{"compound": "BS", "space_group": "R3̄, #148", "measured": "BS (rhombohedral layered r-BS, R-3m): band gap 3.1 eV (powder, 300 K, UV-visible absorption spectroscopy)", "method": "HSE", "theoretical band gap [eV]": 4.09}
{"compound": "Bi₂O₃", "space_group": "Cmc2₁, #36", "measured": "Bi2O3 (phase not stated): band gap 2.8 eV (300 K, direct)", "method": "HSE", "theoretical band gap [eV]": 2.99}
{"compound": "GeSi7C8", "space_group": "P3m1", "method": "HSE", "theoretical band gap [eV]": 3.18}
{"compound": "BaCdZnSb₂", "space_group": "Pnma, #62", "method": "HSE06+D3", "theoretical band gap [eV]": 0.43}
{"compound": "RhVO₄", "space_group": "P2₁, #4", "method": "r²SCANh", "theoretical band gap [eV]": 1.32}
{"compound": "RuAsSe", "space_group": "P1̄, #2", "method": "HSE", "theoretical band gap [eV]": 1.54}
{"compound": "CaZn₃O₄", "space_group": "Pmn2₁, #31", "method": "r²SCAN", "theoretical band gap [eV]": 2.01}
{"compound": "Zn₃In₈Sn₃N₁₄", "space_group": "P2₁, #4", "method": "r²SCAN+rVV10", "theoretical band gap [eV]": 0.21}
{"compound": "schiavinatoite (NbBO₄)", "method": "HSE", "theoretical band gap [eV]": 4.28}
{"compound": "TeO₂", "space_group": "Pbcn, #60", "measured": "TeO2 (α, P41212): optical gap 3.75 eV", "method": "HSE", "theoretical band gap [eV]": 3.75}
{"compound": "ZnMoO₄", "space_group": "C2/m, #12", "measured": "ZnMoO4 (wolframite, P2/c): band gap 3.22 eV", "method": "HSE", "theoretical band gap [eV]": 4.93}
{"compound": "LiAgAl₂Te₄", "space_group": "I4̄, #82", "method": "r²SCAN", "theoretical band gap [eV]": 2.37}